- gallium antimonide, at 0.5 gigapascals: DFT-LDA (remark: doubtful: the gap is so narrow that the bands may be crossed or inverted) calculated E_g^dir 0.115 eV; vs measured: GaSb (zinc-blende, F-43m) at ambient pressure: band gap 0.68 eV (direct)
- antiperovskite K₃BrO: DFT (PBEsol) calculated E_g^dir 0.901 eV
- calcium metasilicate (#167): PBE+D3(BJ) calculated E_g^dir 3.756 eV
- PbHgO2 (R-3m): DFT (PBEsol) calculated E_g^dir 1.752 eV
- In1 N2 Sc1 (#129): hybrid DFT (HSE06) calculated E_g^dir 1.694 eV
- Ca3PCl3 (Pm-3m): HSE06@PBE calculated E_g^dir 2.866 eV
- Ga1 In1 N2 (#160), +1% [0001] uniaxial strain: hybrid DFT (HSE06) calculated E_g^dir 1.243 eV; vs measured: In0.5Ga0.5N (alloy, wurtzite, P63mc): band gap 1.75 eV (film, 295 K, optical absorption)
- tetragonal platinum(II) sulfide: PBE+SOC calculated E_g^dir 0.305 eV; vs measured: optical gap 0.8 eV (tetragonal, B17, polycrystal)
- 2H-silver gallium oxide (#194): DFT (PBEsol) calculated E_g^dir 1.830 eV; vs measured: AgGaO2 (β, cristobalite structure, Pna21): band gap 2.18 eV
- Al1 B1 N1 P1 (#156), at 4 gigapascals: DFT (PBEsol) calculated E_g^dir 1.330 eV
- zinc telluride, at 1.5 gigapascals: GW (G0W0 from PBEsol) calculated E_g^dir 2.389 eV; vs measured: ZnTe (cubic, F-43m) at ambient pressure: band gap 2.2 eV (298 K)
- antifluorite sodium telluride, +1.6% [110] uniaxial strain: GW (G0W0 from PBE) calculated E_g^dir 3.458 eV
- B2 N1 P1 (#115), -1% equibiaxial strain in (001): PBE0@PBE calculated E_g^dir 2.786 eV
- wurtzite boron phosphide, at 8 gigapascals: DFT (r2SCAN) calculated E_g^dir 2.950 eV; vs measured: BP (F-43m): smallest direct gap 4.25 eV (film, photo- and electroreflectance)
- indium phosphide: GLLB-SC calculated E_g^dir 1.455 eV; vs measured: band gap 1.35 eV (300 K)
- cubic rubidium sulfide: GW (G0W0 from LDA) calculated E_g^dir 3.896 eV
- C2 Hf1 Si1 (#160), -2% [0001] uniaxial strain: HSE06@PBE calculated E_g^dir 2.211 eV
- wurtzite zinc sulfide: DFT (PBEsol) calculated E_g^dir 2.163 eV; vs measured: band gap 3.91 eV (2H, 2 K, gap at Gamma)
- Cd1 Se1 Te2 Zn2 (#119): HSE06@PBE calculated E_g^dir 1.673 eV
- antifluorite potassium sulfide: HSE06@PBE calculated E_g^dir 3.615 eV
- BN (Fmm2), +0.5% biaxial strain in the (010) plane: GW (G0W0 from PBEsol) calculated E_g^dir 6.196 eV; vs measured: BN (hexagonal (layered), P63/mmc): smallest direct gap 6.42 eV (film, 300 K, photocurrent excitation spectroscopy)
- brucite MgH₂O₂, at 1.5 gigapascals: GW (G0W0 from PBE) calculated E_g^dir 7.759 eV
- löllingite (iron diarsenide), at 5 gigapascals: DFT-LDA calculated E_g^dir 0.478 eV
- Ga1 N3 Sc1 Y1 (#156), in the unit cell of ScInGaN₃: LAK calculated E_g^dir 2.320 eV
- AgI (F-43m): HSE03 calculated E_g^dir 2.283 eV; vs measured: band gap 2.8 eV (zincblende)
- Mg1 O2 Zn1 (#166), +1.5% equibiaxial strain in (0001): DFT-LDA calculated E_g^dir 3.086 eV; vs measured: Mg1 O2 Zn1 (alloy, P63mc): band gap 4.5 eV (film)
- ScAlN2 (P4/mmm), +3.6% uniaxial strain along [110], other dimensions held: GW (G0W0 from PBE) calculated E_g^dir 1.795 eV
- Hg1 Na2 S2 (#139): PBEsol+D3 calculated E_g^dir 1.803 eV
- α-magnesium antimonide: PBE0@PBE calculated E_g^dir 2.374 eV
- lithium zirconium nitride (#164): HSE06@PBE calculated E_g^dir 3.707 eV
- Mg3 Pb1 Se4 (#215): PBE0@PBE calculated E_g^dir 3.111 eV
- HT-lithium cobalt oxide: hybrid DFT (HSE06) calculated E_g^dir 4.176 eV